First-principles data

Compound  Space group  Case  observed  Theory  Calculated band gap [eV]
GeSi7C8  F-43m  on the lattice of SnSi7C8  -  HSE06  2.33
Al2PAs  P-4m2, #115  -2% (110) biaxial strain  -  HSE06  1.98
La2Y2O4TeSe  Amm2  +1% biaxial strain in the (001) plane  -  r2SCAN+SOC  2.38
BN  F-43m  -  band gap = 6.4 eV (zincblende, 300 K, indirect)  HSE06  5.80
LaAg3Zn2  P6/mmm  on the lattice of LaPt3Zn2  -  HSEsol  0.00
MgZn3Se4  P-43m, #215  -  -  rVV10  1.36
IrC2  Immm, #71  -  -  PBEsol  0.00
AlGa2P2Sb  Cm  +2% biaxial strain in the (100) plane, other dimensions held  -  HSE06  1.44
10H-ZnS  P63mc  +1.5% biaxial strain in the (11-20) plane, other dimensions held  unstrained ZnS (zincblende, F-43m): band gap = 3.7 eV (300 K)  LDA  1.75
CuAlSi2O6  R32, #155  -  -  HSE06  3.07
A15 Nb3Sn  Pm-3n  -  band gap = 0 eV (A15, a metal, no gap)  HSE06  0.00
Rb2ZrBr6  Fm-3m  -  -  HSE06  3.77
Ti6Al3CN2  C2/m, #12  -  -  HSE06  0.00
V2MoTe6  C2/m, #12  -  -  r2SCAN+D3(BJ)  0.00
P  P2/m, #10  +1% [010] uniaxial strain  unstrained P (black phosphorus, Cmce): band gap = 0.34 eV (single crystal, literature experiment)  LDA (VWN)  0.00
In3GaP3Sb  R3m, #160  +3% [1-100] uniaxial strain  -  PBE0  1.15